At the HSE06 level, Pd2SeSCl2 (Cm) shows a calculated least direct gap of 2.47 eV.
According to HSE06, Cs3ReO5 (Cmcm) has a calculated band gap of 4.13 eV.
At the HSE06 level, KCaBr3 (Cmcm) shows a calculated least direct gap of 5.79 eV.
According to r²SCAN+rVV10, FrRa2SbBr2 (P-3m1) has a density of 5.65 g/cm³ and an energy above competing phases of 30 meV/atom.
When Tl2CrO4 (Pnma) is measured, the formation enthalpy is -225.8 kcal/mol (298 K). At the PBE level, Tl2CrO4 (Fddd) shows a formation energy of -1.49 eV per atom.
According to r2SCAN, Be5SiAs2 (I-4m2) has a magnetic moment of 0.00 μB per atom.
At the HSE06 level, LiBePS4 (I-4) shows a calculated least direct gap of 4.10 eV.
At the r2SCAN level, Cr7Mo2N10 (P2/m) shows a formation energy of -0.73 eV per atom.
At the PBE level, AlB2-type GdB2 shows a volume of 12.4 Å³ per atom.
According to PBE, NiSiSe (Pca21) has a volume of 15.6 Å³ per atom.
In the lab, CrO2 (P42/mnm) shows a volume of 9.50 Å³/atom (diffraction). At the r²SCAN+U level, CrO2 (C2/m) shows a volume of 9.8 Å³ per atom.
According to HSE06, NaAlS2 (Pna21) has a magnetic moment of 0.00 μB per atom.
According to r2SCAN, CsFeSiO4 (Cc) has a calculated least direct gap of 2.69 eV.
According to HSE06, Na2BaGe4 (I-42m) has a calculated band gap of 1.36 eV.
According to r2SCAN, YCoB4 (Cmmm) has a volume of 9.5 Å³ per atom.
According to PBE, Li2BaSn (Pmmn) has a magnetic moment of 0.00 μB per atom.